formula  space group  system  functional  remark  result  experiment
Ba2Pd4PAs3  P4mm  -  PBE  -  a-axis length 4.376 Å; unit-cell parameter c 11.69 Å; volumetric mass density 7.091 g/cm^3; mean distance to the closest neighbouring atom 2.710 Å; shortest center-to-vertex distance in the P coordination polyhedron 2.450 Å; longest center-to-vertex distance in the P coordination polyhedron 2.531 Å  -
Mn3Co3Sn2  P4mm  -  PBEsol  not the ground state  a-axis length 3.823 Å; unit-cell parameter c 7.188 Å; volumetric mass density 9.154 g/cm^3; mean distance to the closest neighbouring atom 2.580 Å; shortest center-to-vertex distance in the Mn coordination polyhedron 2.543 Å; longest center-to-vertex distance in the Mn coordination polyhedron 2.717 Å  -
SnGeS2Se2  Pm  +2.4% uniaxial strain along [001]  PBE+D3(BJ)  -  a-axis length 5.809 Å; length of lattice vector b 3.616 Å; unit-cell parameter c 6.460 Å; volumetric mass density 5.059 g/cm^3; mean distance to the closest neighbouring atom 2.540 Å; shortest center-to-vertex distance in the Se coordination polyhedron 2.563 Å  -
Si7C6Ge  R3m  -  rev-vdW-DF2  -  a-axis length 3.069 Å; unit-cell parameter c 62.88 Å; volumetric mass density 3.315 g/cm^3; mean distance to the closest neighbouring atom 1.929 Å; shortest center-to-vertex distance in the Si coordination polyhedron 1.883 Å; longest center-to-vertex distance in the Si coordination polyhedron 1.901 Å  -
Cu3Au-type ZrIr3  -  -  PBE  -  a-axis length 3.977 Å; volumetric mass density 17.63 g/cm^3; mean distance to the closest neighbouring atom 2.812 Å  a = 3.943 Å (Cu3Au type)
beta-TaNO  -  -1.2% uniaxial strain along [001]  PBE  -  a-axis length 5.014 Å; length of lattice vector b 5.079 Å; unit-cell parameter c 5.159 Å; volumetric mass density 10.82 g/cm^3; mean distance to the closest neighbouring atom 2.036 Å; shortest center-to-vertex distance in the N coordination polyhedron 2.062 Å  TaNO (baddeleyite (monoclinic), P21/c): a = 4.967, b = 5.035, c = 5.183 Å (300 K, powder XRD, on the paper's own axes)
rhombohedral Zr5C2N3  No. 166  -1.5% biaxial strain in the (0001) plane  r2SCAN  -  a-axis length 3.233 Å; unit-cell parameter c 40.54 Å; volumetric mass density 7.088 g/cm^3; mean distance to the closest neighbouring atom 2.290 Å; shortest center-to-vertex distance in the C coordination polyhedron 2.289 Å; longest center-to-vertex distance in the C coordination polyhedron 2.299 Å  -
cubic Ba2SnTiO6  No. 225  -  PBEsol  -  a-axis length 8.117 Å; volumetric mass density 6.673 g/cm^3; mean distance to the closest neighbouring atom 2.166 Å; shortest center-to-vertex distance in the Sn coordination polyhedron 2.082 Å; longest center-to-vertex distance in the Sn coordination polyhedron 2.082 Å  -
Ca2Mg2OF6  Pmmn  -2% biaxial strain in the (001) plane  PBEsol  -  a-axis length 6.879 Å; length of lattice vector b 7.292 Å; unit-cell parameter c 5.269 Å; volumetric mass density 3.251 g/cm^3; mean distance to the closest neighbouring atom 2.065 Å; shortest center-to-vertex distance in the O coordination polyhedron 1.978 Å  -
SnSiC2  P3m1  +1.2% biaxial strain in the (0001) plane  PBE  -  a-axis length 3.389 Å; unit-cell parameter c 16.47 Å; volumetric mass density 5.194 g/cm^3; mean distance to the closest neighbouring atom 2.001 Å; shortest center-to-vertex distance in the Si coordination polyhedron 1.868 Å; longest center-to-vertex distance in the Si coordination polyhedron 2.044 Å  -
monoclinic Ag2CoGeO4  No. 7  -  PBE+U  -  a-axis length 5.654 Å; length of lattice vector b 5.667 Å; unit-cell parameter c 9.062 Å; cell angle beta (conventional cell) 127.9 °  -
cubic BaTi2SnO6  No. 225  -  PBEsol  -  a-axis length 7.873 Å; volumetric mass density 6.095 g/cm^3; mean distance to the closest neighbouring atom 2.131 Å  -
hexagonal Co3Ge2  No. 187  -0.75% uniaxial strain along [0001]  PBEsol  -  a-axis length 3.889 Å; unit-cell parameter c 4.767 Å; volumetric mass density 8.564 g/cm^3; mean distance to the closest neighbouring atom 2.300 Å; shortest center-to-vertex distance in the Co coordination polyhedron 2.246 Å; longest center-to-vertex distance in the Co coordination polyhedron 2.559 Å  -
orthorhombic PdPt2Ni  No. 47  -1.2% uniaxial strain along [010]  PBE  -  a-axis length 2.757 Å; length of lattice vector b 3.762 Å; unit-cell parameter c 5.571 Å; volumetric mass density 15.96 g/cm^3; mean distance to the closest neighbouring atom 2.687 Å; shortest center-to-vertex distance in the Pd coordination polyhedron 2.750 Å  -
monoclinic Pb3ZrTi2O9  No. 6  -  PBEsol  -  a-axis length 5.794 Å; length of lattice vector b 3.962 Å; unit-cell parameter c 8.935 Å; volumetric mass density 7.993 g/cm^3; mean distance to the closest neighbouring atom 2.019 Å; cell angle beta (conventional cell) 105.3 °  -
monoclinic Sr2MnGa3O8  No. 4  -  PBE+U  -  a-axis length 5.508 Å; length of lattice vector b 9.035 Å; unit-cell parameter c 8.426 Å; cell angle beta (conventional cell) 93.00 °  -
monoclinic Ta2NbGe3Si3  No. 5  +1% uniaxial strain along [100]  PBEsol  -  a-axis length 4.898 Å; length of lattice vector b 8.396 Å; unit-cell parameter c 6.641 Å; volumetric mass density 9.204 g/cm^3; mean distance to the closest neighbouring atom 2.599 Å; shortest center-to-vertex distance in the Ge coordination polyhedron 2.604 Å  -
cubic NaZn2  No. 227  at 2.5 GPa  PBEsol  -  a-axis length 7.434 Å; volumetric mass density 4.973 g/cm^3; mean distance to the closest neighbouring atom 2.779 Å  -
rhombohedral Ge3Si5  No. 160  -  PBE  -  a-axis length 3.937 Å; unit-cell parameter c 38.55 Å; volumetric mass density 3.449 g/cm^3; mean distance to the closest neighbouring atom 2.387 Å  -
tetragonal Ba3HfTi2O9  No. 99  -1% uniaxial strain along [001]  PBE  -  a-axis length 4.098 Å; unit-cell parameter c 12.21 Å; volumetric mass density 6.727 g/cm^3; mean distance to the closest neighbouring atom 2.165 Å; shortest center-to-vertex distance in the Hf coordination polyhedron 2.052 Å; longest center-to-vertex distance in the Hf coordination polyhedron 2.229 Å  -
rhombohedral HZO (HfZrO4)  No. 166  -  PBEsol  -  a-axis length 3.566 Å; unit-cell parameter c 17.47 Å; volumetric mass density 8.639 g/cm^3; mean distance to the closest neighbouring atom 2.176 Å  -
rhombohedral PbSnS2  No. 166  -  PBE  -  a-axis length 4.192 Å; unit-cell parameter c 20.54 Å; volumetric mass density 6.216 g/cm^3; mean distance to the closest neighbouring atom 2.948 Å  PbSnS2 (teallite, Pnma): density 6.501 g/cm³
MnVP2  P-3m1  -  PBEsol  -  a-axis length 3.116 Å; unit-cell parameter c 5.903 Å; volumetric mass density 5.613 g/cm^3; mean distance to the closest neighbouring atom 2.306 Å  -
ZnGeN2  R-3m  -  PBEsol  -  a-axis length 2.957 Å; unit-cell parameter c 15.07 Å; volumetric mass density 7.249 g/cm^3; mean distance to the closest neighbouring atom 2.078 Å  -